Computed values

1. Zr3Nb3C2N4 (P4mm), -1.5% biaxial strain in the (001) plane: PBE (remark: doubtful) strain energy 12.25 meV per atom
2. AlB2In3N6 (#8), constrained to the Ga3AlB2N6 lattice: PBEsol calculated band gap 0.96 eV
3. potassium palladium carbide (K2PdC2) (#164): LDA bulk modulus B 44 GPa
4. rock salt HfN (#225): WC density of states N(E) averaged over approximately EF ± 0.2 eV 0.298 states/eV per atom, mean magnitude of the group velocity on the Fermi surface 11.09 10⁵ m/s
5. GeSi (#40), shear strain of +4.5% between the [001] and [010] directions: Tersoff (force field) (remark: without LO-TO splitting) top zone-centre optical mode 505 cm⁻¹ [experimental value: Si0.5Ge0.5 (diamond-type random alloy, Fd-3m): highest zone-centre phonon 490 cm⁻¹ (film, 300 K, Raman scattering)]
6. GeBiSbTe4 (I-4m2): PET-OMAD-S (machine-learned potential) mean atomic volume 31.3 Å³ per atom
7. Co2P (Fm-3m): LDA (remark: without LO-TO splitting) top zone-centre optical mode 430 cm⁻¹
8. O2Si (#5): HSE06@PBE calculated band gap 7.47 eV [experimental value: O2Si (P3221): optical gap 8.5 eV (the onset of absorption, not the exciton's peak, at 80 K, by optical absorption, on a single crystal)]
9. GePdPtSi (#31): PET-OMat-S (machine-learned potential) (remark: without LO-TO splitting) top zone-centre optical mode 354 cm⁻¹
10. WPtS2Se2 (C2/m), at 2 GPa: r2SCAN+rVV10 calculated band gap 0.00 eV
11. Hg2SeTe (#115), -3% uniaxial strain parallel to [001]: PBE (remark: without LO-TO splitting) top zone-centre optical mode 140 cm⁻¹
12. Ru-Rh-Al compound RuRhAl2 (#123): vdW-DF-cx density of states N(E) averaged over approximately EF ± 0.2 eV 0.401 states/eV per atom, mean magnitude of the group velocity on the Fermi surface 5.824 10⁵ m/s
13. I2PPbY (#187), pressure: 6 GPa: PET-OMAD-S+D3(BJ) (machine-learned potential) lowest optical phonon frequency at Γ (imaginary shown as negative) -193.7 cm⁻¹
14. AlB7N8 (#35): LDA calculated band gap 3.83 eV
15. cubic GaN, (001) in-plane biaxial strain of -2.4%: PBE+D3(BJ)-ATM (remark: without LO-TO splitting) top zone-centre optical mode 559 cm⁻¹ [experimental value: unstrained GaN (F-43m): highest zone-centre phonon 552 cm⁻¹]
16. Ba2FeTaO6 (P4/mmm), +3% shear strain between [001] and [110]: LDA+U density of states N(E) averaged over approximately EF ± 0.2 eV 0.045 states/eV per atom, spin polarisation near the Fermi level 26.91 %, highest spin magnetic moment among all atomic sites 4.138 μB
17. chromium ruthenium silicide (CrRu3Si4) (#146): PBE (remark: doubtful: it includes the strain energy of another functional's geometry) ΔHf -0.53 eV atom⁻¹
18. As2Ge3P4Si3, freestanding sheet, +2% in-plane biaxial strain: PBEsol (remark: doubtful) E_vac − E_CBM 4.10 eV
19. GaAlN2 (Cm), -2.4% biaxial strain in the (100) plane: PBE calculated minimum direct band gap 2.920 eV
20. manganese molybdenum phosphide (MnMo3P4) (#187), pressure: 7.5 GPa: MACE-MPA-0 (machine-learned potential) mean atomic volume 13.3 Å³ per atom
21. lanthanum scandium aluminum oxide (La2ScAlO6) (#87), (100) in-plane biaxial strain of +1.5%: PBEsol hole effective mass (harmonic mean over directions) 0.997 m₀, strain energy 5.727 meV per atom, mean biaxial stress (tension positive) 5.273 GPa
22. tin silicide (SnSi2) (#119), (110) in-plane biaxial strain of -0.8%: LDA lowest optical phonon frequency at Γ (imaginary shown as negative) 66.89 cm⁻¹
23. antifluorite Mg2Pb, -2% uniaxial strain parallel to [110]: PET-OMat-S (machine-learned potential) lowest optical phonon frequency at Γ (imaginary shown as negative) 158.2 cm⁻¹
24. IrAl2 (P4/mmm), +0.5% uniaxial strain along [110]: revTPSS density of states N(E) averaged over approximately EF ± 0.2 eV 0.331 states/eV per atom, mean magnitude of the group velocity on the Fermi surface 8.292 10⁵ m/s
25. gallium niobium oxide (GaNbO4) (#115): PBEsol cell length a 3.407 Å, c lattice constant 5.251 Å, crystal density 6.173 g/cc, mean NN distance 1.925 Å
26. tantalum molybdenum nitride (TaMoN2) (#187): MACE-MPA-0 (machine-learned potential) (remark: without LO-TO splitting) top zone-centre optical mode 489 cm⁻¹
27. lithium manganese fluoride (Li2MnF6) (#163), +3% uniaxial strain parallel to [0001]: MACE-MPA-0 (machine-learned potential) strain energy 1.822 meV per atom, applied uniaxial stress (σ > 0 for tension) 1.719 GPa
28. In2SeS (P-6m2): PBE+D3(BJ) mean atomic volume 27.7 Å³ per atom
29. cadmium zinc oxide (CdZnO2) (#8), initial space group Cm, form 1: HSE06 calculated band gap 1.55 eV
30. barium hafnium lead oxide (Ba2HfPbO6) (#123): MACE-MPA-0 (machine-learned potential) lowest optical phonon frequency at Γ (imaginary shown as negative) 68.50 cm⁻¹
31. Br3N3Ni2Sc2 (#187): PW91 density of states N(E) averaged over approximately EF ± 0.2 eV 0.381 states/eV per atom
32. AsIn2P (#115), -2% uniaxial strain parallel to [001]: GFN1-xTB (tight binding) mean atomic volume 27.1 Å³ per atom